When Cs2FeInF6 (space group No. 225) is calculated with r2SCAN+U, the enthalpy of formation is -2.7 eV/atom.
When W2OsB (space group No. 62) is calculated with GGA-PBE, the enthalpy of formation is -0.1 eV/atom.
We ran PET-MAD corrected by r2SCAN+U on spinel zinc cobaltite (temperature: 1200) and found that its mean αL (300–1200 K) from MD with a DFT-corrected interatomic potential is 8.1 ×10⁻⁶ K⁻¹, its highest minus lowest linear CTE along the crystallographic axes (300 to 1200 K, molecular dynamics with a DFT-corrected force field) is 0.0 ×10⁻⁶ K⁻¹ and its magnitude of the mean CLTE, 300 K to 1200 K is 8.1 ×10⁻⁶ K⁻¹.
We ran r²SCAN on KCa2CuO2Cl3 (space group Pmma) and found that its total magnetic moment per atom is 0.0 Bohr magnetons per atom.
When potassium triselenide (K2Se3) (space group No. 62) is calculated with HSE, the enthalpy of formation is -0.9 eV/atom.
When barium fluoride (BaF2) (space group No. 36) is calculated with HSE, the theoretical smallest direct gap is 8.55 eV. Measurements on BaF2 (fluorite, Fm-3m) find a smallest direct gap of 11.0 eV (single crystal, Γ15-Γ1 interband transition, above exciton peak, reflection spectra).
We ran GGA-PBE on BeB2O4 (space group No. 7) and found that its theoretical energy band gap is 8.0 eV.
We ran GGA-PBE on Ho3Ta2B10 (space group No. 12) and found that its rigidity modulus is 211 GPa and its modulus of elasticity in tension is 480 GPa.
When SrCd(SeO4)2 (space group No. 150) is calculated with r²SCAN, the enthalpy of formation is -1.4 eV/atom.
We ran GGA-PBE on CsCrCl4 (space group C2/c) and found that its maximum local moment m_max is 2.62 Bohr magnetons, its magnetization is 0.17 T and its energy of the lowest non-ferromagnetic order relative to the ferromagnetic state is 0.0 meV per magnetic atom.
When FeCo3 (space group No. 221) is calculated with r²SCAN, the mean atomic volume is 11 Å³/atom.
We ran r2SCAN+rVV10 on TaI3Br (space group Pm) and found that its ρ is 6.10 g cm⁻³, its signed distance to the hull of all other phases (positive above) is 14 meV atom⁻¹ and its cohesion energy is 3.49 eV/atom.
We ran HSE on Cs2MgBr4 (space group No. 62) and found that its theoretical energy band gap is 5.5 eV.
When UN (space group Fm-3m) is calculated with GGA-PBE, the mean atomic volume is 14 Å³/atom. Measurements on UN (Fm-3m) find a volume of 14.62 Å³/atom (diffraction).
When Ca4SbPO (space group No. 129) is calculated with r2SCAN+rVV10, the ρ is 3.33 g cm⁻³, the signed distance to the hull of all other phases (positive above) is 4 meV atom⁻¹ and the cohesion energy is 4.48 eV/atom.
When MgIn2S4 (space group P3m1) is calculated with r²SCAN, the enthalpy of formation is -1.0 eV/atom.
When Na2CdIrO4 (space group No. 10) is calculated with r²SCAN, the mean atomic volume is 12 Å³/atom.
We ran HSE06, on the structure from r2SCAN, of the electrons alone, at long wavelengths on B2CS (space group No. 33) and found that its index of refraction calculated with HSE06 is 2.668 and its birefringence Δn calculated with HSE06 is 0.084.
When Ni3CoO4 (space group Pm-3m) (transition: Néel) is calculated with r2SCAN+U fit to orders, mean field, the T_N^MF (total-energy mapping) is 441 K.
When Cs2MnO3 (space group No. 11) is calculated with r2SCAN+U, the theoretical energy band gap is 2.0 eV.
We ran r2SCAN+rVV10 on ZrFeRu4Ge2 (space group No. 141) and found that its total magnetic moment per atom is 0.5 Bohr magnetons per atom.
When potassium chlorate(VII) (KClO4) (space group No. 88) is calculated with HSE, the theoretical energy band gap is 7.5 eV. When KClO4 (Pnma) is measured, the band gap is 6.0 eV (approximate value).
We ran r2SCAN+U on olivine FePO4 (space group Pnma) and found that its mean atomic volume is 11 Å³/atom. When it is measured, the volume is 11.32 Å³/atom (diffraction).
When LiLa2NiO6 (space group No. 148) is calculated with r2SCAN+U, the enthalpy of formation is -2.5 eV/atom.
We ran r²SCAN on GdMo2SiC (space group No. 63) and found that its maximum local moment m_max is 7.00 Bohr magnetons, its magnetization is 0.00 T, its absolute DOS spin polarization at EF is 0.0 % and its energy of the lowest non-ferromagnetic order relative to the ferromagnetic state is -5 meV per magnetic atom.
When RhPd8Pb (space group No. 38) is calculated with GGA-PBE, the maximum local moment m_max is 0.60 Bohr magnetons, the magnetization is 0.00 T, the absolute DOS spin polarization at EF is 0.0 % and the energy of the lowest non-ferromagnetic order relative to the ferromagnetic state is -0.9 meV per magnetic atom.
We ran r²SCAN on Pt2Be (space group Cmcm) and found that its mean atomic volume is 13 Å³/atom.
We ran r²SCAN on YCo5P3 (space group Pnma) (remark: the magnetic order is undecided) and found that its total magnetic moment per atom is 0.0 Bohr magnetons per atom.
We ran r²SCAN on Mn4CuGe3O (space group P6322) and found that its ρ is 6.91 g cm⁻³, its cohesion energy is 3.89 eV/atom and its density of states at the Fermi energy is 0.299 per eV per atom.
We ran r²SCAN on Na2Li3(N3)5 (space group No. 12) and found that its mean atomic volume is 12 Å³/atom.
When Na2Y2PoSe3 (space group No. 160) is calculated with r2SCAN+rVV10, the total magnetic moment per atom is 0.0 Bohr magnetons per atom.
When Rb2Ag2SnTe4 (space group No. 13) is calculated with HSE, the theoretical smallest direct gap is 1.42 eV.